rhombohedral Ba2OTe in R-3m, (11-20) in-plane biaxial strain of +0.75% by DFT-PBE -> unit cell dimension c 22.66 Å, density ρ 5.546 g cm⁻³, avg. NN distance rNN 3.027 Å, shortest bond length from Te to its first coordination sphere 3.390 Å, largest Te–ligand distance in the first coordination shell 3.413 Å, strain component in the direction normal to (11-20) -1.095 %
Mo6PtAl in Pm-3, +2.25% uniaxial strain along [111] by EAM (force field) -> ΔE vs. the undeformed cell 6.002 meV atom⁻¹, axial stress under uniaxial loading (tensile positive) 5.340 GPa
tetragonal MgGaCH in P4/mmm, using the MgAlCH cell parameters by SevenNet-l3i5 (machine-learned potential) (remark: without LO-TO splitting) -> highest optical phonon frequency at Γ 485 cm-1
chalcopyrite MgSnAs2 by DFT-r2SCAN -> volume 27.6 Å³/atom
YIn2GaO6 in R3, on the lattice of ScIn2GaO6 by DFT-PBE -> avg. NN distance rNN 2.046 Å, average Y-site bond length (6 nearest neighbors) 2.269 Å
h-magnesium monoxide by DFT-PBEsol (remark: without LO-TO splitting) -> highest optical phonon frequency at Γ 532 cm-1; vs observed: MgO (rocksalt, Fm-3m): highest zone-centre phonon 396 cm⁻¹ (single crystal, 300 K, infrared spectroscopic ellipsometry)
orthorhombic CrFe2 in Fmmm by DFT-PBEsol (remark: not the ground state) -> electronic density of states near the Fermi level (within about 0.2 eV) 1.005 states/eV per atom, Fermi-surface average of vF 3.369 10⁵ m/s, spin polarization near the Fermi level 28.00 %, largest local spin magnetic moment μ_spin 2.068 Bohr magnetons
VW2TaO8 in Cmm2 by DFT-PBEsol -> ΔEf -2.30 eV/atom
rhombohedral Al2PAs in R3m by r²SCAN+D3(BJ) -> ΔEf -0.66 eV/atom
trigonal Sr3SiS in P3m1 by DFT-r2SCAN -> volume 35.0 Å³/atom
rhombohedral Al2Se3 (dialuminum triselenide) in R-3c, using the Al2S3 cell parameters by DFT (LDA) -> hole eff. mass (directional harmonic avg.) 0.441 mₑ
Na2MoO4 in Fd-3m, +0.75% biaxial strain in the (111) plane by DFT-PBE -> lowest optical-branch frequency at the BZ center (negative for an imaginary mode) 106.0 cm-1, average electronic part of the relative permittivity 2.849, static refractive index n(0) averaged over directions 1.688, birefringence (ne − no) 0.000; vs observed: unstrained Na2MoO4 (Fd-3m): refractive index 1.714
tetragonal CdSnO2 in I4mm by CHGNet 0.3.0 (machine-learned potential) (remark: doubtful: it relaxed to a cell whose proportions differ from the given one's by over 8%) -> elastic stiffness constant C11 56.80 GPa, elastic stiffness constant C12 38.86 GPa, elastic stiffness constant C13 3.14 GPa, elastic stiffness constant C33 8.68 GPa, elastic stiffness constant C44 -4.36 GPa
orthorhombic germanium(II) sulfide by DFT (LDA) -> hole eff. mass (directional harmonic avg.) 0.325 mₑ; vs observed: hole mass 1.59 m_e (orthorhombic layered, along b, 77 K, ARPES)
TiP in Fm-3m, started as C2/m by AM05 (remark: doubtful: it includes the strain energy of another functional's geometry) -> ΔEf -1.17 eV/atom; vs observed: TiP (hexagonal, P63/mmc): formation enthalpy -283 kJ/mol, or -1.47 eV/atom (298 K)
tetragonal PbSi2 in I-4m2, using the SnSi2 cell parameters by DFT-PBE (remark: without LO-TO splitting) -> highest optical phonon frequency at Γ 433 cm-1